Computed values

1. ZnHgBe₂Se₄ (Cm, monoclinic): HISS+SOC calculated smallest direct gap 2.346 eV
2. ZnCd₃S₄ (P3m1, trigonal), Mn-on-Zn substitution (site 1 of 2), sublattice concentration 1/6: CAM-B3LYP calculated widest gap near the Fermi level 4.909 eV, calculated gap between filled and empty levels 4.909 eV, net spin moment of the cell 5 μB, largest spin moment on one atom 4.486 μB
3. Zr6Co4AgAu (I4/mmm): MACE-MPA-0 (machine-learned potential) transverse speed of sound in a polycrystal 1.779 km/s, elastic Debye temperature 230.5 K
4. WV₈ (I4/mmm, tetragonal), (100) surface, 8.9 Å thick: PBEsol density of states within about 0.2 eV of the Fermi level 1.229 states/eV per atom
5. HfTeSe₄ (C2/m, monoclinic), atomically thin sheet, 2L: HSE06+D3 (remark: doubtful: the k-points may have missed a band edge, or a crossing of bands) mean electron mass 0.21 electron masses
6. Ta₁₅Ba₂O₃₂ (R3̄, rhombohedral): HSEsol volume 12.5 Å³ per atom [observed: volume 12.61 Å³/atom (diffraction)]
7. Hg2GeSiP4 (I-4): PBEsol volume 21.5 Å³ per atom
8. Zn₄TiZr₅ (P4/mmm, tetragonal), (110) surface, 6.9 Å thick: r²SCAN density of states within about 0.2 eV of the Fermi level 1.056 states/eV per atom
9. RuNa₂F₆ (P3̄1m, trigonal), neutral Ru-on-Na antisite, 27-atom supercell, elemental reference states: WC (remark: doubtful: it includes the strain energy of another functional's geometry) defect formation energy 5.46 eV
10. GaCrNbC (P6₃mc, hexagonal): PBEsol volume 12.5 Å³ per atom
11. Pu2Ni2In (P4/mbm), (100) surface, 3.5 Å film: PBEsol (remark: not the ground state) mean distance to the nearest neighbour 2.488 Å, distance between the film's outermost nuclei 2.733 Å, shortest distance between two atoms 2.353 Å
12. Co₂GeO₄ (Fd3̄m, cubic): LDA density of states within about 0.4 eV of the Fermi level 0.646 states/eV per atom, spin polarisation near the Fermi level -96.27 %, largest spin moment on one atom 2.517 μB [observed: ordered moment 3 μB (for Co, roughly)]
13. La₂GeI₂ (R3̄m, rhombohedral), atomically thin sheet, 1-layer slab: r2SCAN+D3(BJ)-ATM electron affinity 4.41 eV
14. Ra2TeH2 (I4/mmm): r²SCAN mean electron mass 0.39 electron masses
15. TiRhAs, (110) film, about 8 Å thick (on the ordered crystal's own axes), with Sb for the outermost As: PBEsol work function 4.31 eV
16. TiMn2Sb (Fm-3m): PBEsol lattice constant a 5.995 Å
17. SiGe (P2₁/m, monoclinic): r²SCAN lattice constant a 5.544 Å, lattice constant b 3.925 Å, lattice constant c 7.844 Å, β of the conventional cell 90.03 °
18. Ta10Nb, (001) film, about 7 Å thick ({510} on the underlying cubic axes): PBEsol lattice constant a 3.287 Å, lattice constant b 16.65 Å, mean distance to the nearest neighbour 2.724 Å, height between the outermost atoms 6.022 Å
19. GeO2 (C2/m), (001) surface, 19.6 Å film: AM05 (remark: doubtful: it includes the strain energy of another functional's geometry) surface energy 0.53 J/m²
20. Ge3SeTe2 (P3m1), (11-20) surface, 8.2 Å film: PBEsol ionization potential 4.67 eV
21. GaRh₂V (I4/mmm, tetragonal): PBEsol volume 13.3 Å³ per atom
22. Cu₃NiZr₂Si₄ (P4̄m2, tetragonal): r2SCAN+SOC density of states within about 0.4 eV of the Fermi level 0.234 states/eV per atom
23. NbZr₄C₄ (I4/m, tetragonal): r2SCAN+SOC calculated band gap 0.00 eV
24. antifluorite Na₂Se, neutral interstitial H atom, 24-atom host supercell: PBEsol net spin moment of the cell 1 μB, largest spin moment on one atom 0.147 μB
25. Cu₄PdSb (F4̄3m, cubic), neutral interstitial N atom, 24-atom host supercell: r²SCAN largest shift of a host atom 0.430 Å
26. K2AuBr5 (I4mm): HSE06 lattice constant a 7.862 Å, lattice constant c 8.953 Å, density 4.049 g/cm³, mean distance to the nearest neighbour 2.827 Å, mean distance from Au to its 4 nearest neighbours 2.469 Å
27. Ga₂Sc₂La (Fmmm, orthorhombic): PET-MAD-S 1.6 (machine-learned potential) volume 24.2 Å³ per atom
28. Zn₃Mo (P6₃/mmc, hexagonal), (0001) surface, 4.4 Å thick: PBEsol calculated band gap 0.00 eV
29. PdCo₂La₆ (P3̄1m, trigonal), (112̄0) surface, 7.0 Å thick: HSE12s (remark: doubtful: it includes the strain energy of another functional's geometry) surface energy 0.80 J/m²
30. Ba₃SiI₂ (Fddd, orthorhombic), Ge-on-Si substitution, sublattice concentration 1/4: r²SCAN lattice constant a 10.15 Å, lattice constant b 14.18 Å, lattice constant c 29.77 Å, mean distance from the doped site to its 6 nearest neighbours 3.276 Å, change in volume per atom 0.041 %
31. M'-type TaYO₄, N-on-O substitution (3-fold site), 12.5% N doping: TPSS net spin moment of the cell 1 μB, largest spin moment on one atom 0.516 μB
32. Sn₂InCu₆Pd₆ (C2/m, monoclinic): r²SCAN volume 14.8 Å³ per atom